Task: estimate the PET-OMat-S (machine-learned potential) result for Na₃GaI₄ [I4/mmm] ([110] axis strained uniaxially by -1.5%).
Answer: cell volume per atom 35.3 Å³ per atom

Q: What does DFT (PBEsol) give for MgZnBi₄Se₈ [R3m]?
A: The cell volume per atom is 28.6 Å³ per atom.

Task: estimate the MACE-MPA-0+D3(BJ) (machine-learned potential) result for C₅H₄N₂O₃S₂ [P1̄] (external pressure of 1 GPa) (remark: doubtful: it relaxed to a cell whose proportions differ from the given one's by over 8%).
Answer: cell volume per atom 11.1 Å³ per atom
In the lab, C5H4N2O3S2 (P-1) at ambient pressure shows a volume of 11.38 Å³/atom (293 K, diffraction).

Task: estimate the HSE12s result for Ru2BC3 [Fmm2].
Answer: cell volume per atom 8.6 Å³ per atom

Q: What does DFT (PBEsol) give for Ti₄CoCu₈Al₃ [P4/mmm] ((001)-plane biaxial strain: -0.8%)?
A: The cell volume per atom is 13.1 Å³ per atom.

Q: What does hybrid DFT (HSE06) give for CsIrS₂ [P6₃/mmc]?
A: The cell volume per atom is 22.1 Å³ per atom.

Q: What does rev-vdW-DF2 give for SnGe₇Se₄Te₄ [Pm]?
A: The cell volume per atom is 26.3 Å³ per atom.

Q: What does hybrid DFT (HSE06) give for Ru₇Ga₃ [C2/m]?
A: The cell volume per atom is 13.6 Å³ per atom.

Task: estimate the DFT (PBEsol) result for PbTiSe₃ [Amm2].
Answer: cell volume per atom 25.6 Å³ per atom

Q: What does rVV10 give for InSe (indium monoselenide) [C2/m] ((100)-plane biaxial strain: -1%) (remark: doubtful: it relaxed to a cell whose proportions differ from the given one's by over 8%)?
A: The cell volume per atom is 27.5 Å³ per atom.

Q: What does DFT (PBEsol) give for CoNiCu₅ [Cm]?
A: The cell volume per atom is 11.0 Å³ per atom.

Q: What does SevenNet-0 (machine-learned potential) give for Ti₃Ru₃GeSi₂ [P6̄2m]?
A: The cell volume per atom is 14.8 Å³ per atom.

Task: estimate the DFT (r2SCAN) result for ScV₂ [P6/mmm].
Answer: cell volume per atom 16.4 Å³ per atom

Q: What does DFT (PBEsol) give for ScBiO₃ [C2/m]?
A: The cell volume per atom is 14.1 Å³ per atom.
In experiments on ScBiO3 (C2), the volume is 13.73 Å³/atom (diffraction).

Task: estimate the PET-OMat-S (machine-learned potential) result for RuPd₃Ir₂Si₃ [Imm2].
Answer: cell volume per atom 14.4 Å³ per atom

Q: What does DFT (PBEsol) give for LaYPt4Ni6 [Immm] (spins ferromagnetic)?
A: The cell volume per atom is 15.4 Å³ per atom.